Simulation summary

When Pb6SnSe2Te5 [I4mm] is calculated with DFT-r2SCAN, the a-axis lattice constant is 4.551 Å and the c-axis length is 45.11 Å.
When ZrNi5Si [P4/mmm] is calculated with DFT-r2SCAN, the a-axis lattice constant is 3.715 Å and the c-axis length is 6.364 Å.
When Zr2GaC [R3m] is calculated with DFT-r2SCAN, the a-axis lattice constant is 3.317 Å, the c-axis length is 21.45 Å, the D_calc is 6.437 g/cm3, the average nearest-neighbor distance is 2.467 Å and the shortest interatomic distance is 2.278 Å.
When In5GaAl2As8 [Pm] is calculated with DFT-r2SCAN, the a-axis lattice constant is 6.883 Å, the b-axis length is 4.188 Å and the c-axis length is 14.56 Å.
When sodium indate (NaInO2) [R-3m] is calculated with DFT-PBEsol, the a-axis lattice constant is 3.245 Å, the c-axis length is 16.39 Å, the D_calc is 5.660 g/cm3, the average nearest-neighbor distance is 2.267 Å and the average distance from In to its 6 nearest neighbors is 2.210 Å. In the lab, NaInO2 (R-3m) shows a = 3.235 Å (rhombohedral delafossite, hexagonal setting).
When InAl7PAs7 [Cm] is calculated with DFT-r2SCAN, the a-axis lattice constant is 13.96 Å, the b-axis length is 8.062 Å and the c-axis length is 6.991 Å.
When Ti3NbRu4 [P4/mmm] is calculated with DFT-r2SCAN, the a-axis lattice constant is 3.081 Å and the c-axis length is 12.41 Å.
We ran DFT-r2SCAN on Ir substituting for Ru in FeSi-type RuSi [P213] (1 in 16) and found that its a-axis lattice constant is 4.710 Å, its average distance from the dopant site to its 13 nearest neighbors is 2.709 Å and its per-atom volume change ΔV/V_0 is 0.298 %.
When InAl5Sb6 [Pm] is calculated with DFT-PBEsol, the a-axis lattice constant is 7.626 Å, the b-axis length is 4.404 Å and the c-axis length is 10.77 Å.
When TaNiSi [P-62m] is calculated with DFT-r2SCAN, the a-axis lattice constant is 6.147 Å, the c-axis length is 3.667 Å, the D_calc is 11.12 g/cm3, the average nearest-neighbor distance is 2.429 Å and the shortest interatomic distance is 2.353 Å.
When a Mn-on-Ta substitution (site 2 of 2) in TaZn3 [P6_3/mmc] (site fraction 1/12) is calculated with DFT-r2SCAN, the a-axis lattice constant is 5.510 Å, the c-axis length is 8.895 Å, the average distance from the dopant site to its 12 nearest neighbors is 2.708 Å and the per-atom volume change ΔV/V_0 is -0.349 %.
When As substituting for Te in Ga2Se2Te [I41md] (1 in 6) is calculated with DFT-HSE06, the a-axis lattice constant is 7.327 Å, the c-axis length is 10.94 Å, the average distance from the dopant site to its 2 nearest neighbors is 2.453 Å and the per-atom volume change ΔV/V_0 is -0.567 %.